Simulation summary

1. Al2NiCo (space group P4/mmm), +2.4% equibiaxial strain in (100), other strain components zero: EAM (force field) energy relative to the unstrained cell 14.79 meV/atom, mean in-plane stress, positive in tension 8.229 GPa
2. Al (space group Fm-3m): DFT (LDA) density of states within about 0.2 eV of the Fermi level 0.393 states/eV per atom, mean Fermi velocity 15.15 10⁵ m/s
3. fluorite-type MgF2 (space group Fm-3m): PBE+D4 (remark: doubtful: the cell isn't fully relaxed) volume 10.4 Å³ per atom; vs measured: MgF2 (P42/mnm): volume 10.73 Å³/atom (diffraction)
4. NbNaO3 (space group R3m), +1.2% (11-20) biaxial strain: DFT (PBE) energy relative to the unstrained cell 2.207 meV/atom, mean in-plane stress, positive in tension 2.395 GPa
5. Li6SiWSe8 (space group P-42m), lattice fixed to that of Li6SiWS8: DFT (r2SCAN) density of states within about 0.4 eV of the Fermi level 0.394 states/eV per atom
6. hexagonal FeTe: DFT (PBEsol) volume 17.3 Å³ per atom; vs measured: volume 17.67 Å³/atom (diffraction)
7. Nb2ScCsO7 (space group P4/mmm): DFT (r2SCAN) density 4.779 g/cm³, mean distance to the nearest neighbour 2.085 Å, lattice constant a 3.843 Å, lattice constant c 11.19 Å, mean distance from the Sc site to its 12 nearest neighbours 2.591 Å
8. SnMo2TiS8 (space group C2/m): DFT (r2SCAN) density of states within about 0.4 eV of the Fermi level 0.449 states/eV per atom
9. SiGeO4 (space group F-43m): hybrid DFT (HSE06) theoretical smallest direct gap 5.783 eV
10. WMoIrPt (space group Pmm2), -1% uniaxial strain along [001]: MACE-MPA-0 (machine-learned potential) energy relative to the unstrained cell 2.307 meV/atom, uniaxial stress, positive in tension -4.934 GPa
11. Sn2HfSTe4Se, 2D sheet: DFT (PBE) (remark: doubtful) work function 5.38 eV
12. Co (space group Fm-3m): DFT (PBEsol) elastic constant C12 198.2 GPa, elastic constant C44 167.2 GPa, largest spin moment on one atom 1.704 μB; vs measured: C12 160 GPa (298 K), C44 92 GPa (298 K); Co (cubic close-packed (fcc), nanocrystalline, Fm-3m): ordered moment 1.8 μB (film, 21.6 nm, for Co, 300 K, SQUID magnetometry)